First-principles data

DFT-LDA run on AuGaNI (space group R3m) (remark: doubtful: it relaxed to a cell whose proportions differ from the given one's by over 8%) finished: average volume per atom = 19.2 Å³ per atom
DFT (PBEsol) run on Pb3SnTi2O9 (space group P4mm), -0.5% biaxial strain in the (001) plane finished: lattice strain Δd/d_0 of the (001) planes = 1.421 %
DFT (PBE) run on Hf5CN4 (space group R-3m), under uniaxial strain of +1.5% in the [1-100] direction finished: average volume per atom = 11.9 Å³ per atom
DFT (PBE) run on V-phase Nb4Ni4Si7 finished: maximum site-projected spin moment = 0.000 μB
DFT (PBEsol) run on BaSrHfPbO6 (space group F-43m) (remark: doubtful) finished: directionally averaged hole effective mass (harmonic mean) = 1.185 m_0
DFT (r2SCAN) run on ScTi3N4 (space group Pm-3m) finished: density of states within about 0.2 eV of the Fermi energy = 0.384 states/eV per atom
DFT-LDA run on MnFe5 (space group P-3m1), +1.5% biaxial strain in the (0001) plane, other dimensions held finished: calculated E_gap = 0.00 eV
PW91 run on ordered Zr0.5Ti0.5Ge0.5Si0.5S4 (space group I-4m2), under an applied pressure of 10 GPa finished: average volume per atom = 20.2 Å³ per atom
DFT (PBE) run on Mg2ZrHfO6 (space group P4/mmm) finished: lowest zone-center optical phonon frequency (negative if imaginary) = -298.8 1/cm
vdW-DF-cx run on Cs2PbSnCl6 (space group P4/mmm) finished: conduction-band effective mass = 0.24 m_0
PET-OMat-S (machine-learned potential) run on ordered Ga0.25Al0.75Sb (space group R3m), biaxially strained by +1.5% in the (0001) plane, cell otherwise fixed finished: strain energy = 4.873 meV atom⁻¹, ⟨σ_∥⟩ (tension positive) = 1.646 GPa
hybrid DFT (HSE06) run on Au2ZnSiS4 (space group I-42m) finished: calculated minimum direct band gap = 1.437 eV
MACE-MPA-0 (machine-learned potential) run on CuZnAlAs2 (space group Pmmm) finished: average volume per atom = 20.7 Å³ per atom
DFT (PBE) run on In5Bi3 (space group R3m), using the Bi3Sb5 cell parameters finished: density of states within about 0.2 eV of the Fermi energy = 0.557 states/eV per atom
DFT (PBEsol) run on ordered InGa0.5Al0.5O3 (space group R3), under uniaxial strain of +3% in the [11-20] direction finished: average Poisson strain = -0.881 %
PET-OMat-S (machine-learned potential) run on Sr2HfRuO6 (space group P4/mmm), under an applied pressure of 5 GPa finished: average volume per atom = 13.0 Å³ per atom
DFT (PBEsol) run on ZrSi4CGe4 (space group Cm) finished: crystal density = 4.368 g cm⁻³, average nearest-neighbour interatomic distance = 2.210 Å, a-axis lattice constant = 13.23 Å, length of lattice vector b = 3.468 Å, length of lattice vector c = 9.570 Å, lattice angle β of the conventional cell = 118.8 °
SevenNet-0 (machine-learned potential) run on NiZnTe2 (space group R3m) (remark: without LO-TO splitting) finished: highest Γ-point phonon frequency = 176 1/cm
hybrid DFT (HSE06) run on LiVSe2 (space group R-3m) finished: maximum site-projected spin moment = 1.838 μB
LAK run on InBN2 (space group P3m1) finished: conduction-band effective mass = 0.19 m_0
RPBE run on K2OsI5Br (space group I4mm) finished: density of states within about 0.2 eV of the Fermi energy = 0.635 states/eV per atom, electron spin polarization in an energy window around E_F = -99.83 %, maximum site-projected spin moment = 1.453 μB
hybrid DFT (HSE06) run on InBCO, two-dimensional crystal finished: calculated minimum direct band gap = 2.014 eV
PET-OMat-S+D3(BJ) (machine-learned potential) run on tungsten disulfide (WS2) (space group P6_3/mmc) finished: average volume per atom = 17.6 Å³ per atom [expt.: volume = 17.68 Å³/atom (diffraction)]
DFT (PBEsol) run on K2CuP (space group Cmcm) finished: formation energy = -0.32 eV/atom
DFT (PBEsol) run on CdSn2O5 (space group Cmcm) finished: calculated minimum direct band gap = 0.473 eV
DFT (PBEsol) run on KNi2Se2 (space group I4/mmm), biaxially strained by +0.8% in the (001) plane finished: density of states within about 0.2 eV of the Fermi energy = 1.053 states/eV per atom, strain energy = 0.537 meV atom⁻¹, ⟨σ_∥⟩ (tension positive) = 0.517 GPa
EAM (force field) run on Fe5Co2Ni3 (space group P4/mmm) (remark: without LO-TO splitting) finished: highest Γ-point phonon frequency = 297 1/cm
DFT (PBE) run on ordered Ba0.5Sr0.5ZrO3 (space group P4/mmm), under uniaxial strain of +2.4% in the [001] direction finished: average volume per atom = 15.0 Å³ per atom
CHGNet 0.3.0 (machine-learned potential) run on Sr2TiMoO6 (space group P4/mmm) finished: bulk modulus = 144 GPa
DFT-LDA run on GaS (space group P-6m2), +3% biaxial strain in the (0001) plane finished: strain energy = 15.34 meV atom⁻¹, ⟨σ_∥⟩ (tension positive) = 3.924 GPa
rev-vdW-DF2 run on NbReSSe3 (space group P3m1) finished: formation energy = -0.56 eV/atom
optB88-vdW run on Cu (space group Fm-3m) finished: density of states within about 0.2 eV of the Fermi energy = 0.288 states/eV per atom, mean carrier speed at the Fermi energy = 11.46 10⁵ m/s, Hill shear modulus = 54.43 GPa, Young's modulus (Voigt–Reuss–Hill average) = 146.1 GPa, elastic stiffness coefficient c11 = 190.5 GPa, elastic stiffness coefficient c12 = 136.0 GPa [expt.: shear modulus = 45 GPa (approximate), Young's modulus = 124 GPa (fcc), C11 = 168.3 GPa (fcc), C12 = 121.4 GPa (fcc)]